First-principles data

| Compound | Symmetry | Functional | Result | measured |
|---|---|---|---|---|
| SrLa2AlO | P2/m | HSE06 | mean density of states in a window of roughly ±0.4 eV centred on E_F 0.372 states/eV per atom | - |
| tungsten oxide WO3 | P4/nmm | r²SCAN | volume 14.0 Å³ per atom | volume = 13.83 Å³/atom (diffraction) |